Computed values

Calculations on tetragonal barium strontium ruthenium oxide (BaSrRuO$_4$) [I4mm] with DFT-r2SCAN yield a volume per atom of 14.3 Å³/atom. With DFT-PBEsol, we obtain for monoclinic LaBr$_2$Cl [Pm] a volume per atom of 28.7 Å³/atom. Calculations on orthorhombic caesium triiodide [Pnma] with DFT-PBE yield a volume per atom of 53.4 Å³/atom. Experimentally, CsI3 (Pnma) has a volume of 47.45 Å³/atom (diffraction). Calculations on HfZrN2 [P4/mmm] with PET-MAD-S 1.6 (machine-learned potential) yield a volume per atom of 11.9 Å³/atom. Calculations on monoclinic cobalt nickel silicide (Co$_3$Ni$_2$Si$_{10}$) [C2/m] with DFT (LDA) yield a volume per atom of 12.4 Å³/atom. Calculations on B1 strontium monoselenide with DFT-PBEsol yield a volume per atom of 29.9 Å³/atom. When it is measured, the volume is 30.23 Å³/atom (diffraction). Calculations on heazlewoodite (nickel subsulphide) with SevenNet-l3i5 (machine-learned potential) yield a volume per atom of 13.4 Å³/atom. Experiment gives it a volume of 13.50 Å³/atom (diffraction). Calculations on wurtzite CdSe [P63mc] with PBE+D4 yield a volume per atom of 28.9 Å³/atom. Measurements on it find a volume of 28.05 Å³/atom (diffraction).